First-principles data

PBE+D3(BJ) run on zincblende ZnS in No. 216 finished: calculated minimum direct band gap = 2.370 eV [measured: band gap 3.6 eV (sphalerite)]
HSE06@PBE run on rhombohedral CsLaS₂ in No. 166 finished: calculated minimum direct band gap = 3.665 eV
mBJ run on monoclinic LiCu₇O₄ in No. 12 finished: calculated minimum direct band gap = 1.148 eV
HSEsol run on tetragonal SrTi₂PbO₆ in No. 123, under 2 GPa finished: calculated minimum direct band gap = 3.329 eV
LAK run on tetragonal W₃MoO₁₂ in No. 123 finished: calculated minimum direct band gap = 0.738 eV
LAK run on monoclinic Sb₂S₃ in No. 12, ε_[100] = -1.5%, uniaxial finished: calculated minimum direct band gap = 1.373 eV [measured: unstrained Sb2S3 (Pnma): smallest direct gap 1.72 eV (single crystal, direct, optical absorption)]
DFT (PBEsol) run on GeBi₂Te₄, nanosheet, -1% uniaxial strain along the shortest lattice vector finished: calculated minimum direct band gap = 1.129 eV
B3LYP run on monoclinic SrPbZrTiO₆ in No. 6 finished: calculated minimum direct band gap = 4.629 eV
HSE06@PBE run on Ta2O5 in Cmmm, -1% biaxial strain in the (001) plane finished: calculated minimum direct band gap = 4.540 eV [measured: unstrained Ta2O5 (Amm2): band gap 4.0 eV (powder, diffuse reflectance)]
DFT (PBEsol) run on hexagonal SiGe in No. 187, (101̄0)-plane biaxial strain: -1% (remark: doubtful: the gap is so narrow that the bands may be crossed or inverted) finished: calculated minimum direct band gap = 0.343 eV
HSE06@PBE run on tetragonal PbCdF₄ in No. 123, ε_[110] = -1.5%, uniaxial finished: calculated minimum direct band gap = 5.098 eV
DFT-LDA run on orthorhombic In₄GaP₅ in No. 44, ε_[001] = -2.4%, uniaxial finished: calculated minimum direct band gap = 0.654 eV [measured: unstrained Ga0.2In0.8P (alloy, F-43m): band gap 1.54 eV (single crystal, 300 K, direct, absorption)]